Computed values

crystal, space group, system, theory, remark, result, lab value
ZrCu, Pm-3m, -, GGA-PBEsol, -, density 7.653 g/cm³; ⟨dNN⟩ 2.794 angstrom; a 3.226 angstrom; average distance from the Zr site to its 8 nearest neighbors 2.794 angstrom, a = 3.262 Å (experimental value quoted from Pearson's handbook); ZrCu (amorphous): density = 7.404 g/cm³
Y4Se3, R-3m, -, GGA-PBEsol, -, density 5.654 g/cm³; ⟨dNN⟩ 2.823 angstrom; a 3.931 angstrom; unit cell dimension c 39.00 angstrom; average distance from the Y site to its 6 nearest neighbors 3.029 angstrom, -
InLiP2O6, "C2, monoclinic", -, PBE+D3(BJ), -, density 3.905 g/cm³; ⟨dNN⟩ 1.692 angstrom; a 5.128 angstrom; unit cell dimension b 8.865 angstrom; unit cell dimension c 5.505 angstrom; β angle of the conventional unit cell 108.1 degrees, -
A15 Ta3Si, -, -3% uniaxial strain along [110], GGA-PBE, -, density 14.20 g/cm³; ⟨dNN⟩ 2.614 angstrom; smallest first-neighbour distance of tantalum 2.530 angstrom; maximum distance from Ta to its first-shell neighbors 3.184 angstrom; average lateral strain 1.108 %, "unstrained Ta3Si (PTi3 type, P42/n): density = 14.11 g/cm³"
KLiTaNbO6, R3, -, GGA-PBEsol, -, density 5.271 g/cm³; ⟨dNN⟩ 2.000 angstrom; a 5.368 angstrom; unit cell dimension c 15.75 angstrom; average distance from the K site to its 6 nearest neighbors 2.612 angstrom, -
L12 Pd3Sn, "Pm-3m, cubic", -, GGA-PBE, -, density 11.05 g/cm³; ⟨dNN⟩ 2.855 angstrom; a 4.038 angstrom; average distance from the Sn site to its 12 nearest neighbors 2.855 angstrom, "a = 3.978 Å (296 K, powder XRD)"
Hf3VO8, "Immm, orthorhombic", -, GGA-PBEsol, -, density 8.456 g/cm³; ⟨dNN⟩ 1.988 angstrom; a 6.248 angstrom; unit cell dimension b 6.696 angstrom; unit cell dimension c 6.706 angstrom; average distance from the V site to its 6 nearest neighbors 1.956 angstrom, -
NaKHgTe2, "P-4m2, tetragonal", -, GGA-PBEsol, -, density 4.723 g/cm³; ⟨dNN⟩ 3.070 angstrom; a 5.131 angstrom; unit cell dimension c 6.915 angstrom; average distance from the K site to its 8 nearest neighbors 3.455 angstrom, -
Pb2MgSSe2, "Immm, orthorhombic", -, GGA-PBEsol, -, density 6.940 g/cm³; ⟨dNN⟩ 2.791 angstrom; a 4.055 angstrom; unit cell dimension b 5.968 angstrom; unit cell dimension c 12.43 angstrom; average distance from the Mg site to its 6 nearest neighbors 2.810 angstrom, -
TiMoSe3Te, P3m1, -, PBE+D3(BJ), -, density 6.600 g/cm³; ⟨dNN⟩ 2.575 angstrom; a 3.418 angstrom; unit cell dimension c 12.64 angstrom; average distance from the Ti site to its 6 nearest neighbors 2.552 angstrom, -
3C-BaRuO3, -, -, GGA-PBEsol, -, density 7.509 g/cm³; ⟨dNN⟩ 2.158 angstrom; a 3.986 angstrom; average distance from the Ba site to its 12 nearest neighbors 2.819 angstrom, a = 4.006 Å (powder X-ray diffraction)
LiAsCr4O8, "Imm2, orthorhombic", -, GGA-PBEsol, -, density 4.790 g/cm³; ⟨dNN⟩ 1.973 angstrom; a 5.954 angstrom; unit cell dimension b 5.957 angstrom; unit cell dimension c 8.169 angstrom; average distance from the As site to its 4 nearest neighbors 2.006 angstrom, -
NbMoSe2Te2, "Pm, monoclinic", -, PBE+D3(BJ), -, density 7.287 g/cm³; ⟨dNN⟩ 2.624 angstrom; a 6.330 angstrom; unit cell dimension b 3.350 angstrom; unit cell dimension c 13.11 angstrom; β angle of the conventional unit cell 99.33 degrees, -
WNb2ReS8, "Pmm2, orthorhombic", -, r2SCAN+D3(BJ), -, density 6.113 g/cm³; ⟨dNN⟩ 2.408 angstrom; a 3.225 angstrom; unit cell dimension b 12.23 angstrom; unit cell dimension c 5.596 angstrom; average distance from the Nb site to its 6 nearest neighbors 2.449 angstrom, -
ZrTaGe2, "P4/mmm, tetragonal", -, r²SCAN, -, density 9.110 g/cm³; ⟨dNN⟩ 2.661 angstrom; a 3.781 angstrom; unit cell dimension c 5.322 angstrom; average distance from the Ge site to its 6 nearest neighbors 2.669 angstrom, -
CuSnO2, "P4mm, tetragonal", -, PBE+D3(BJ), -, density 5.894 g/cm³; ⟨dNN⟩ 2.034 angstrom; a 3.858 angstrom; unit cell dimension c 4.056 angstrom; average distance from the Cu site to its 4 nearest neighbors 1.959 angstrom, -
In2GaN3, "Imm2, orthorhombic", -, GGA-PBEsol, -, density 6.743 g/cm³; ⟨dNN⟩ 2.019 angstrom; a 3.395 angstrom; unit cell dimension b 10.24 angstrom; unit cell dimension c 4.838 angstrom; average distance from the N site to its 4 nearest neighbors 2.091 angstrom, -
C, "Fd-3m, cubic", +3% biaxial strain in the (110) plane, GGA-PBE, -, density 3.315 g/cm³; ⟨dNN⟩ 1.558 angstrom; smallest first-neighbour distance of carbon 1.558 angstrom; maximum distance from C to its first-shell neighbors 1.592 angstrom; (110) out-of-plane strain -0.322 %, "unstrained C (diamond, Fd-3m): density = 3.513 g/cm³ (theoretical density)"
InGaO2, "P4mm, tetragonal", -, rev-vdW-DF2, -, density 5.518 g/cm³; ⟨dNN⟩ 2.044 angstrom; a 3.720 angstrom; unit cell dimension c 4.710 angstrom; average distance from the In site to its 4 nearest neighbors 2.300 angstrom, -
MnFeGa, "P63/mmc, hexagonal", -, GGA-PBEsol, -, density 8.153 g/cm³; ⟨dNN⟩ 2.419 angstrom; a 4.116 angstrom; unit cell dimension c 5.011 angstrom; average distance from the Ga site to its 11 nearest neighbors 2.569 angstrom, -
ErZnPb, "F-43m, cubic", +3% biaxial strain in the (001) plane, GGA-PBEsol, not the ground state, density 9.529 g/cm³; ⟨dNN⟩ 2.921 angstrom; smallest first-neighbour distance of zinc 2.921 angstrom; maximum distance from Zn to its first-shell neighbors 2.921 angstrom; (001) out-of-plane strain -1.695 %, -
fluorite-type CoSi2, Fm-3m, -, LDA, -, density 5.177 g/cm³; ⟨dNN⟩ 2.289 angstrom; a 5.286 angstrom; average distance from the Co site to its 8 nearest neighbors 2.289 angstrom, "density = 4.9 g/cm³ (cubic, 298 K), a = 5.356 Å (CaF2 structure, 298 K)"
Y2Sc4AlN7, "I4mm, tetragonal", -, GGA-PBEsol, -, density 4.816 g/cm³; ⟨dNN⟩ 2.157 angstrom; a 3.237 angstrom; unit cell dimension c 31.77 angstrom; average distance from the Al site to its 6 nearest neighbors 2.214 angstrom, -
GaInBN3, P3m1, -, GGA-PBE, -, density 5.887 g/cm³; ⟨dNN⟩ 1.788 angstrom; a 3.141 angstrom; unit cell dimension c 7.834 angstrom; average distance from the In site to its 4 nearest neighbors 2.108 angstrom, -
VTiSi4, "Amm2, orthorhombic", -, GGA-PBEsol, -, density 4.365 g/cm³; ⟨dNN⟩ 2.472 angstrom; a 3.557 angstrom; unit cell dimension b 3.463 angstrom; unit cell dimension c 13.04 angstrom; average distance from the V site to its 10 nearest neighbors 2.590 angstrom, -
rock-salt NbC, "Fm-3m, cubic", -0.8% biaxial strain in the (001) plane, GGA-PBEsol, -, density 8.052 g/cm³; ⟨dNN⟩ 2.204 angstrom; smallest first-neighbour distance of carbon 2.204 angstrom; maximum distance from C to its first-shell neighbors 2.228 angstrom; (001) out-of-plane strain 0.280 %, "unstrained NbC (face-centred cubic, Fm-3m): density = 7.85 g/cm³ (theoretical density)"
Zr2Si3Ge5, "R3m, rhombohedral", -, GGA-PBE, -, density 4.276 g/cm³; ⟨dNN⟩ 2.487 angstrom; a 4.007 angstrom; unit cell dimension c 52.77 angstrom; average distance from the Zr site to its 4 nearest neighbors 2.650 angstrom, -
Li2VInO4, "P2/m, monoclinic", -, GGA-PBE, -, density 4.924 g/cm³; ⟨dNN⟩ 2.112 angstrom; a 5.359 angstrom; unit cell dimension b 3.028 angstrom; unit cell dimension c 5.458 angstrom; β angle of the conventional unit cell 111.9 degrees, -
Fe, "Fm-3m, cubic", -, GGA-PBEsol, doubtful, density 9.419 g/cm³; ⟨dNN⟩ 2.406 angstrom; a 3.402 angstrom; average distance from the Fe site to its 12 nearest neighbors 2.406 angstrom, "Fe (Fm-3m): a = 3.577 Å (nanostructure); Fe (α bcc, Im-3m): density = 7.9 g/cm³"
Cs2PbSnBr6, P4/mmm, -, GGA-PBE, -, density 4.198 g/cm³; ⟨dNN⟩ 3.209 angstrom; a 5.963 angstrom; unit cell dimension c 11.92 angstrom; average distance from the Br site to its 2 nearest neighbors 2.981 angstrom, -
Sr2TiIrS6, I4/m, -, GGA-PBE, -, density 4.828 g/cm³; ⟨dNN⟩ 2.513 angstrom; a 6.291 angstrom; unit cell dimension c 10.56 angstrom; average distance from the Ir site to its 6 nearest neighbors 2.409 angstrom, -
BaLi2SnSe4, "P-42c, tetragonal", -, GGA-PBE, -, density 4.225 g/cm³; ⟨dNN⟩ 2.643 angstrom; a 6.982 angstrom; unit cell dimension c 9.446 angstrom, -